orthorhombic Fe-Co-Ni-Au compound FeCo2Ni4Au (Pmm2), (100) biaxial strain, ε = +2% by r²SCAN => total magnetic moment per atom 1.16 μB/atom
Mn3BN3 (P4/mmm) by HSE03 => total magnetic moment per atom 1.70 μB/atom
VPt3 (Pm-3m), -0.5% biaxial strain in the (111) plane by GGA-PBE => total magnetic moment per atom 0.31 μB/atom [lab value: unstrained VPt3 (Pm-3m): saturation moment per atom = 0.025 μB (4.2 K, high-field magnetization to 150 kOe)]
cubic Ni-Mn-Ga compound Ni2MnGa (Fm-3m) by GGA-PBEsol => total magnetic moment per atom 1.01 μB/atom [lab value: saturation moment per atom = 1.04 μB (L21, spontaneous magnetisation at 4.2 or 5 K)]
hexagonal manganese sulfide (MnS) (P6_3/mmc), pressurized to 3 GPa by LDA => total magnetic moment per atom 0.00 μB/atom
trigonal cesium copper iron fluoride (Cs2CuFeF6) (P-3m1) by r²SCAN => total magnetic moment per atom 0.50 μB/atom
cubic neodymium telluride (NdTe) (Fm-3m) by LDA => total magnetic moment per atom 1.93 μB/atom
cubic Ta-Mn-Ru-Al compound TaMnRuAl (F-43m), (001) biaxial strain, ε = -1% by r²SCAN => total magnetic moment per atom 0.25 μB/atom